Computed values

Formula  Symmetry  Case  Method  Remark  Result  experiment
rhombohedral ordered In0.75Al0.25N  R3m  -  PBEsol  -  atomic volume 14.2 Å³/atom  -
ordered InSe0.5S0.5  -  freestanding sheet  HSE06  -  computed Eg 2.39 eV  -
hexagonal CrNbZn4  P6_3/mmc  -  PBE  -  atomic volume 14.8 Å³/atom  -
tetragonal Ca2O6SiTi  P4/mmm  -2.25% strain applied along the [001] axis  PBE  -  computed minimum direct band gap 2.378 eV  -
trigonal ordered Nb0.5Ta1.5CrC3  P3  -  LDA  -  average DOS within approximately ±0.4 eV of the Fermi level 0.480 states/eV per atom  -
MgBeZn2S4  R3m  -2.4% uniaxial strain along [1-100]  PET-MAD-S 1.6 (machine-learned potential)  -  strain energy Es 3.174 meV atom⁻¹; σ_uniaxial (tensile > 0) -2.151 GPa  -
Ta5WC6  Cmmm  -  PBE  -  computed Eg 0.00 eV  -
monoclinic yttrium niobate  P2_1  -  HSE06@PBE  -  computed Eg 4.59 eV  YNbO4 (monoclinic fergusonite, C2/c): band gap = 4.55 eV (powder, UV-vis diffuse reflectance)
monoclinic zinc metasilicate  C2/m  -0.75% strain applied along the [010] axis  GLLB-SC  -  conduction-band effective mass 0.39 mₑ  -
tetragonal RhY2Zn  P4/mmm  -  PBE  -  lattice constant a 3.505 Å; c-axis length 7.005 Å; mass density 6.678 g/cm3; mean nearest-neighbour distance 3.012 Å; shortest Y–X distance (X in the first shell) 2.990 Å; longest center-to-vertex distance in the Y coordination polyhedron 3.662 Å  -
HfTe2  P-3m1  -  optB88-vdW  without LO-TO splitting  highest-frequency Γ mode without LO–TO splitting 174 1/cm  -
cubic CdH2  Fm-3m  -  r2SCAN  -  computed Eg 0.00 eV  -
trigonal BN3Sc2  P-3m1  -  MACE-MPA-0 (machine-learned potential)  -  atomic volume 9.7 Å³/atom  -
trigonal AsBrCd2  P3m1  -  PBE  -  mass density 4.735 g/cm3; mean nearest-neighbour distance 2.676 Å; lattice constant a 4.533 Å; c-axis length 7.483 Å; ⟨dNN⟩ (Br site, 4-fold coordination) 3.051 Å  -
trigonal Bi2Mg2Sr  P-3m1  cell parameters taken from CaMg2Bi2  r2SCAN  -  elastic modulus C33 78.18 GPa; elastic modulus C44 32.69 GPa; Voigt-Reuss-Hill Poisson ratio ν_VRH 0.249; vL (polycrystal) 3.761 km s⁻¹; shear sound speed (polycrystalline) 2.175 km s⁻¹; θD^el 231.2 K  -
monoclinic hafnium oxide  C2/m  ε_biax = +0.8% in the (100) plane  GLLB-SC  -  conduction-band effective mass 2.28 mₑ  -
orthorhombic CoCu3  Cmmm  ε_biax = +1.5% in the (001) plane  PBE  -  highest spin moment of any atom 1.419 μB  -
Pb2OS  P-4m2  -  rev-vdW-DF2  -  atomic volume 22.7 Å³/atom  -
cubic barium titanate  -  at 4 GPa, relaxed from Imma  SevenNet-0 (machine-learned potential)  -  atomic volume 12.8 Å³/atom  BaTiO3 (Pm-3m) at ambient pressure: volume = 12.86 Å³/atom (diffraction)
gallium telluride  -  freestanding sheet  PBE  -  lattice constant a 4.128 Å; mean nearest-neighbour distance 2.589 Å; distance between the outermost atomic planes 5.025 Å  -
trigonal ordered CdSe0.5Te0.5  P3m1  ε_biax = -0.5% in the (11-20) plane  LDA  -  lattice strain perpendicular to the (11-20) planes 0.561 %  -
rhombohedral Al3Co4Si  R3  ε_biax = +0.8% in the (0001) plane  PBEsol  doubtful  strain energy Es 1.568 meV atom⁻¹; average in-plane normal stress (+ tensile, − compressive) 2.687 GPa  -
trigonal GeHf2O8Zr  P3  at a pressure of 8 GPa  PBE  -  atomic volume 19.6 Å³/atom  -
tetragonal MgO2Sn  P4mm  -  r²SCAN+D3(BJ)  -  atomic volume 17.2 Å³/atom  -
cubic magnesium germanide  -  at a pressure of 2 GPa  PBEsol+D3(BJ)+SOC  -  computed Eg 0.00 eV  Mg2Ge (Fm-3m) at ambient pressure: band gap = 0.54 eV (polycrystal)
orthorhombic ordered Ba0.5Ca0.5PdSi  Pmm2  -  PET-MAD-S 1.6 (machine-learned potential)  -  ΔEf -0.71 eV atom⁻¹  -
orthorhombic Ag2AuI3  Cmcm  -  SevenNet-0 (machine-learned potential)  doubtful: it relaxed to a cell whose proportions differ from the given one's by over 8%  lowest Γ-point phonon frequency excluding acoustic modes (imaginary reported as negative) -35.40 1/cm  -
trigonal ordered Ga0.5Al0.5P  P3m1  -  PBE  -  shear modulus (VRH average) 48.41 GPa; Hill Young's modulus EH 120.5 GPa; elastic modulus C11 149.9 GPa; elastic modulus C12 49.46 GPa; elastic modulus C13 34.40 GPa  -
orthorhombic ordered Nb0.75Ta0.25Si2  C222  -  PET-OMat-S (machine-learned potential)  -  shear modulus (VRH average) 123.6 GPa; Hill Young's modulus EH 299.2 GPa; Voigt-Reuss-Hill Poisson ratio ν_VRH 0.210; vL (polycrystal) 7.258 km s⁻¹; shear sound speed (polycrystalline) 4.395 km s⁻¹; θD^el 589.0 K  -
rhombohedral NbSTe  R3m  -  r2SCAN  -  ΔEf -0.86 eV atom⁻¹  -
TiFe  Pm-3m  -  PBEsol  without LO-TO splitting  highest-frequency Γ mode without LO–TO splitting 252 1/cm  -
hexagonal B4NbZr  P6/mmm  cell parameters taken from TiNbB4  PBEsol  -  bulk modulus B0 389 GPa  -